First-principles data

| Crystal | Symmetry | Case | Functional | Remark | Calculated minimum direct energy gap [eV] | measured |
|---|---|---|---|---|---|---|
| monoclinic Ce3O8Zr | C2/m | at 20 GPa | HSE06 | - | 4.071 | - |
| tetragonal hafnium(IV) oxide | - | -1% biaxial strain in the (110) plane | GW (G0W0@PBE) | - | 6.315 | unstrained HfO2 (monoclinic, P21/c): smallest direct gap 5.61 eV (powder, 300 K, diffuse reflectance) |
| trigonal CdMgS4Zn2 | P3m1 | - | HSE06 | - | 2.652 | - |
| rhombohedral Ge2Pd2ScTa | R3m | on the lattice of ScTaPd2Sn2 | GW (G0W0@PBEsol) | - | 1.163 | - |
| rhombohedral Al4GaIn3O12 | R3 | at 5 GPa | HSE06 | - | 4.617 | - |
| cubic CdIn4O8Zn | F-43m | at 20 GPa | PBEsol0 | - | 3.851 | - |
| Ga5InP2As4 | R3 | - | PBEsol | - | 0.432 | - |
| trigonal AlP2Y | P3m1 | - | HSE03 | - | 2.227 | - |
| cubic SnSe2 (stannic selenide) | Fd-3m | - | HSE06@PBE | - | 1.060 | SnSe2 (CdI2 type (C6), P-3m1): smallest direct gap 1.62 eV (direct transition, optical absorption) |
| Pb3CdS4 | R-3m | - | LDA | - | 0.359 | - |
| monoclinic Ge4Se7Sn4Te | Pm | - | rVV10 | - | 0.707 | - |
| orthorhombic Ag2I3Tl | Cmcm | - | LDA | - | 1.975 | - |
| rhombohedral AsFMo | R3m | - | GW (G0W0@PBE) | - | 1.891 | - |
| trigonal ordered GaP0.5As0.5 | P3m1 | - | r²SCAN | - | 1.464 | GaP0.5As0.5 (alloy, F-43m): smallest direct gap 2.04 eV (polycrystal, 1e+17 carriers per cm³, 300 K, electroreflectance) |
| Hf3Se5Te | - | ultrathin sheet, +0.8% uniaxial strain along a shortest lattice vector | HSE06@PBE | - | 2.151 | - |
| tetragonal Bi2O2Se (bismuth oxyselenide) | I4/mmm | - | HSE06 | - | 2.010 | - |
| B1 lithium hydride | - | +1% biaxial strain in the (001) plane | HSE06@PBE | - | 3.959 | - |
| Sr2ZrTiO6 | I4/m | at 3 GPa | PBEsol | - | 2.761 | - |
| monoclinic InKP2S7 | C2 | - | PBE | - | 1.984 | - |
| cubic GeHfO6Sr2 | Fm-3m | - | revPBE | - | 4.017 | - |
| Ga8Te3Se3S2 | Cm | +4.5% uniaxial strain along [010] | optB86b-vdW | - | 0.265 | - |
| In4Ga3As7 | R3m | - | r²SCAN | doubtful: the gap is so narrow that the bands may be crossed or inverted | 0.100 | - |
| 4H-zinc monosulfide | P6_3mc | - | PBE | - | 2.272 | band gap 3.85 eV (4H) |
| rhombohedral ordered In0.5Ga0.5S | R3m | - | GW (G0W0@LDA) | - | 1.836 | - |
| tetragonal Ba2O6TiZr | P4mm | started as P4mm | HSEsol | - | 3.927 | - |
| orthorhombic ZrSiO4 (zirconium(IV) silicate) | Cmmm | - | WC | - | 1.395 | - |
| HfSi3O8 | C2 | - | HSE06 | - | 6.778 | - |
| A-type yttrium sesquioxide | - | at 10 GPa | PBE0 | - | 7.105 | Y2O3 (Ia-3) at ambient pressure: band gap 5.6 eV (approximate value) |
| trigonal ordered Si0.5Sn0.25Ge0.25 | P31m | -3% biaxial strain in the (0001) plane | PBE0 | doubtful: the step to a band edge, which was taken from another method's bands, may not hold here | 1.715 | - |
| rhombohedral ordered Sc0.5In0.5N | R-3m | - | LDA | - | 1.360 | - |
| 2H-copper aluminum dioxide | P6_3/mmc | -3% uniaxial strain along [0001] | PBE | - | 2.581 | - |
| trigonal CaO3Sr2 | P-3m1 | +2.4% biaxial strain in the (0001) plane, other dimensions held | r²SCAN | - | 4.074 | - |